Ta₂Pd (1 0 0) [Fmmm, #69], 12.7-Å-thick slab by optB88-vdW (remark: doubtful: it includes the strain energy of another functional's geometry) -> surface energy γ 2.68 J/m²
CsAgBiCl₆ [C2, #5] by SevenNet-0 (machine-learned potential) -> Voigt–Reuss–Hill shear modulus 5.62 GPa, polycrystalline Young's modulus (Hill) 14.58 GPa, ν_VRH 0.297, longitudinal wave velocity of the polycrystalline aggregate 2.469 km s⁻¹, polycrystalline transverse sound velocity 1.327 km s⁻¹, ΘD (elastic) 130.9 K
ZrSe₂ (1 0 0) [Pca2₁, #29], 6.7-Å-thick slab by PBEsol -> calculated minimum direct band gap 0.808 eV [experiment: bulk ZrSe2 (P-3m1): smallest direct gap = 1.61 eV]
CaCu₂Al₂ [I4/mmm, #139], neutral Al vacancy (4-fold site), 30-atom host supercell by HISS -> average DOS within approximately ±0.4 eV of the Fermi level 0.384 states/eV per atom
Cd2HgSeTe2 [P3m1], neutral Te vacancy (site 3 of 4), 36-atom cell by r²SCAN -> mean radial displacement of the defect's first coordination shell (positive outward) -0.133 Å, maximum atomic displacement in the host lattice 2.119 Å
Nb₇Mo [P4/mmm, #123], neutral Nb vacancy (site 3 of 4), Nb-rich environment, 32 atoms per supercell by r²SCAN -> ΔEf 2.93 eV
YbNi₂Ge₂ [I4/mmm, #139] by PBEsol -> average DOS within approximately ±0.2 eV of the Fermi level 1.495 states/eV per atom
V₄WRu (1 0 0) [Cmmm, #65], 6.3-Å-thick slab by r²SCAN -> surface energy γ 3.19 J/m²
Ba₃Fe₂SnO₉ [P4/mmm, #123], Zn at the Fe position, substitution level 1/4 by r2SCAN+rVV10 -> average DOS within approximately ±0.4 eV of the Fermi level 0.185 states/eV per atom, total spin magnetic moment of the cell 10.14 μB, highest spin magnetic moment among all atomic sites 2.983 μB
CaYS2 [C2/m] by PET-OMat-S (machine-learned potential) -> bulk modulus 71 GPa
ZrCo₅NiSi₆ [Cmm2, #35] by PBEsol -> ΔEf -0.69 eV/atom
MgFeCr₄O₈ [Imm2, #44], neutral Cr vacancy (site 2 of 2), 28-atom host supercell by HSE06 -> average DOS within approximately ±0.4 eV of the Fermi level 0.030 states/eV per atom, spin polarisation in the vicinity of the Fermi level 91.48 %, total spin magnetic moment of the cell 12 μB, highest spin magnetic moment among all atomic sites 3.972 μB
Ca₃N₂ (112̄0) [P3̄m1, #164], 9.6-Å-thick slab by TASK -> E_vac − E_VBM 2.38 eV
SrB₂S₄ [Cc, #9], Cl at the S position (site 2 of 4), substitution level 1/24 by r²SCAN -> calculated largest spacing between adjacent energy levels near the Fermi level 2.053 eV, calculated E_LUMO − E_HOMO 0.667 eV
Al8Si [I4/mmm], (101) surface, 7.2 Å film by HSE12 (remark: doubtful) -> average DOS within approximately ±0.2 eV of the Fermi level 0.379 states/eV per atom
cubic Laves phase TaCr₂ by OFR2 -> average DOS within approximately ±0.4 eV of the Fermi level 1.022 states/eV per atom
TaSn₂ [P6₂22, #180] by r2SCAN+SOC -> average DOS within approximately ±0.2 eV of the Fermi level 0.471 states/eV per atom
MgPt3Ga3 [R-3] by r²SCAN -> V/N 16.3 Å3/atom
HgGa₄As₄S [Cm, #8], neutral Ga vacancy (site 3 of 4), 30-atom host supercell by r²SCAN -> mean radial displacement of the defect's first coordination shell (positive outward) -0.209 Å, maximum atomic displacement in the host lattice 0.255 Å
Ca₂ZnGa₄Al₃ [P4̄m2, #115], neutral Ga interstitial, 30-atom host supercell by vdW-DF-cx -> average DOS within approximately ±0.4 eV of the Fermi level 0.275 states/eV per atom
D024 TiPd3 [P63/mmc], Fe substituting for Ti (site 2 of 2), 1 in 12 by r2SCAN+rVV10 -> average DOS within approximately ±0.4 eV of the Fermi level 0.315 states/eV per atom, spin polarisation in the vicinity of the Fermi level -14.76 %, total spin magnetic moment of the cell 4.501 μB, highest spin magnetic moment among all atomic sites 3.621 μB
Y₆C₂NTe₃ (0 1 0) [C2/m, #12], 5.6-Å-thick slab by PBEsol -> average DOS within approximately ±0.2 eV of the Fermi level 0.622 states/eV per atom
Au₂Ga₂Sb (0001) [P6₃/mmc, #194], 6.4-Å-thick slab by PBEsol -> workfunction 4.31 eV
CdZn₂Se₂Te (112̄0) [P3m1, #156], 4.2-Å-thick slab by HISS+SOC -> E_vac − E_VBM 6.47 eV